Simulation summary

Experiment gives TiZn3 (Pm-3m) a volume of 15.20 Å³/atom (diffraction).
Q: What does GGA-PBE give for L12 TiZn3 (Pm-3m)?
A: The volume per atom is 15.1 Å³/atom.

Measurements on CsCl (Pm-3m) find a band gap of 8.3 eV.
Q: What does HSE06@PBE give for rock-salt caesium chloride (#225)?
A: The calculated min. direct gap is 6.116 eV.

Task: estimate the revTPSS result for WSnSi (#8).
Answer: calculated bandgap 0.00 eV

Task: estimate the r²SCAN result for anti-Ruddlesden-Popper Sr4Sb2O (#139).
Answer: formation enthalpy -1.83 eV per atom

Q: What does GGA-PBE give for CuPt-ordered GaAlAs2 (uniaxial [0001] strain of +1.5%, laterally clamped)?
A: The directional harmonic mean hole mass ⟨1/mh*⟩⁻¹ is 0.110 m_0, the E(ε) − E(0) is 2.150 meV per atom and the applied uniaxial stress (σ > 0 for tension) is 1.926 GPa.

Task: estimate the PET-OMAD-S (machine-learned potential) result for In4PAs3 (#6).
Answer: isotropic shear modulus μ (Hill approximation) 25.61 GPa, Hill Young's modulus EH 66.60 GPa, νH 0.300, empirical-model Hv 3.867 GPa, longitudinal sound speed in the polycrystalline material 4.077 km s⁻¹ and vt (polycrystal) 2.179 km s⁻¹

Q: What does MACE-MPA-0 (machine-learned potential) give for PbZn3S4 (#160)?
A: The volume per atom is 23.2 Å³/atom.

Q: What does GGA-PBE give for L21 MnRu2Ge?
A: The volume per atom is 13.5 Å³/atom.

Q: What does GGA-PBEsol give for CaCoNiAs2 (#119) (biaxially strained by +2% in the (110) plane)?
A: The lattice strain perpendicular to the (110) planes is -2.204 %.

Q: What does PBE+D3(BJ) give for HfSSe (P63mc)?
A: The density is 7.017 g/cc, the mean NN distance is 2.601 Å, the cell parameter a is 3.574 Å, the cell parameter along the c axis is 12.39 Å and the average distance from the Hf site to its 6 nearest neighbors is 2.625 Å.

Q: What does GGA-PBEsol give for TiW4Ru5 (#123) (biaxially strained by +2.4% in the (001) plane) (remark: doubtful)?
A: The E(ε) − E(0) is 21.02 meV per atom.

Measurements on TiO2 (phase not stated) find a band gap of 3.0 eV (298 K).
Q: What does GLLB-SC give for baddeleyite-type titanium(IV) oxide (#14)?
A: The calculated bandgap is 4.20 eV.

Q: What does r²SCAN give for WMoO6 (#38) (biaxially strained by +1% in the (001) plane)?
A: The E(ε) − E(0) is 2.493 meV per atom and the mean in-plane stress σ∥ (positive = tensile) is 2.833 GPa.

Task: estimate the DFT-LDA result for NbNBr (#31) (+1% [100] uniaxial strain).
Answer: calculated bandgap 0.00 eV

In the lab, ZrV2 (Fd-3m) shows a bulk modulus of 135.1 GPa (resonant ultrasound spectroscopy).
Q: What does GGA-PBE give for C15 ZrV2 (Fd-3m)?
A: The K0 is 140 GPa.

Q: What does LAK give for TaHfC2 (#187)?
A: The volume per atom is 11.9 Å³/atom.

Task: estimate the r2SCAN+D3(BJ)-ATM result for Sr2TiSnO6 (#25) (at 5 GPa).
Answer: volume per atom 12.3 Å³/atom

Task: estimate the PET-OMat-S+D3(BJ) (machine-learned potential) result for Mo3WS8 (#44).
Answer: K0 59 GPa

Task: estimate the GGA-PBEsol result for SnGe3O8 (C2).
Answer: density 4.227 g/cc, mean NN distance 1.774 Å, cell parameter a 6.955 Å, lattice parameter b 6.964 Å, cell parameter along the c axis 7.537 Å and angle β between the conventional lattice vectors a and c 90.14 °

Q: What does r2SCAN+D3(BJ) give for MoReS2Se2 (#187) (biaxially strained by +1.5% in the (0001) plane)?
A: The volume per atom is 19.0 Å³/atom.

Task: estimate the AM05 result for ScFeTe3 (#221) (remark: doubtful).
Answer: magnetic moment per atom 0.52 μB/atom

Q: What does r2SCAN+D3(BJ) give for AlB7As8 (Pmm2) (remark: doubtful: the gap is so narrow that the bands may be crossed or inverted)?
A: The calculated min. direct gap is 0.415 eV.

Task: estimate the PET-OMat-S+D3(BJ) (machine-learned potential) result for In4GaP5 (Cm).
Answer: volume per atom 24.4 Å³/atom

Task: estimate the mBJ result for Sn2GeSiO8 (Cmm2).
Answer: calculated bandgap 3.07 eV